Calculated properties

formula; space group; theory; theoretical bandgap [eV]; experimental value
ZnK2MgH5F; #107; PBEsol; 0.76; -
LiN3; #12; HISS; 5.45; -
InGa2; C2/m; r2SCAN; 0.00; -
Ag3PS4; Pmn21; HSE06; 2.30; band gap = 2.43 eV (powder, diffuse reflectance)